* SrLiB3S6 (Cc, #9): the Bethe-Salpeter equation (on r2SCAN's bands) BSE binding energy of the lowest singlet exciton 1.079 eV, E(first bright exciton) − E(S_1) 322 meV, E(first non-dark singlet) − E(S_1) 0.000 meV, first bright exciton's total oscillator strength 0.73 per nm³, polarization-maximized oscillator strength of the lowest bright excitonic transition 2.2 per nm³, exciton singlet–triplet splitting 256.5 meV
* Bi4O7 (P-1, #2): r2SCANh atomic volume 16 Å³/atom; vs measured: volume = 15.47 Å³/atom (diffraction)
* Al2Nb3 (P4/mbm, #127): r2SCAN+rVV10, from the Fermi surface average plasma frequency ω_p 3.59 eV
* Mo5Ag4O17 (P-1, #2): DFT (r2SCAN) ρ_calc 5.45 g cm⁻³, E_compound − E_competing phases -2 meV/atom, cohesive energy of the solid 5.06 eV per atom
* MgHo4S7(1 0 -1) (C2/m, #12): r2SCAN+rVV10 (remark: perhaps lowered by a distortion) surface energy σ 0.9 J m-2
* GaRhTa (P63/mmc, #194), spin-orbit: if heavy: the bands' velocities (r2SCAN, with PBEsol's spin-orbit correction) plasma frequency (r2SCAN, with any SOC correction) 5.38 eV
* Sc3BSb (Pm-3m): DFT (r2SCAN) ρ_calc 4.48 g cm⁻³, E_compound − E_competing phases 59 meV/atom, cohesive energy of the solid 4.90 eV per atom, density of states at the Fermi level 0.51 per eV per atom
* MgIn2Te4 (I-4): an independent-particle absorption spectrum (r2SCAN+rVV10, shifted to HSE06's gap) calculated absorption onset offset E_onset − E_g 0.04 eV, double refraction for 589 nm light 0.028, real refractive index (589 nm) 3.30
* Ba2CuS2Br2 (I4/mmm): r2SCAN, with a whole hole S K-edge XANES first-peak cross section (full core hole) 0.037 Mb, S K-edge first-peak energy with a full core hole 2468.98 eV, S K-edge energy at the first inflection point (full core hole) 2468.2 eV, energy of the strongest S K-edge peak (full core hole) 2473.6 eV
* BaSr3Bi2O (I4mm), temperature: 600, bands: hse06, carriers: electrons, doping: 19: AMSET without the carriers' screening of phonons (r2SCAN's bands fitted to HSE06's, with spin-orbit coupling) AMSET-predicted Seebeck coefficient α at 600 K for 10¹⁹ cm⁻³ electron doping -220 μV/K, AMSET power factor at 600 K and optimal electron doping 3.1 μW/(cm K²), AMSET power factor at 600 K and optimal electron doping along the most favourable axis 4.4 μW/(cm K²), n-type power factor anisotropy at 600 K (AMSET, best-axis peak over worst-axis value at the same doping) 7.1, peak n-type ZT at 600 K with an assumed lattice thermal conductivity 0.16
* HoNiO3 (holmium nickel oxide) (Pnma, #62): DFT (r2SCAN) G 92 GPa, tensile modulus 239 GPa
* V3Ta2Ge (P63/mmc, #194): G₀W₀@r2SCAN excited-electron lifetime at 2 eV from one-shot GW 7.1 fs, G0W0 electron inelastic mean free path at 2 eV 1.5 nm, G0W0 electron inelastic mean free path at 5 eV 0.4 nm, quasihole lifetime at 2 eV from one-shot GW 3.0 fs, inelastic scattering length of holes at 2 eV in the G0W0 approximation 0.6 nm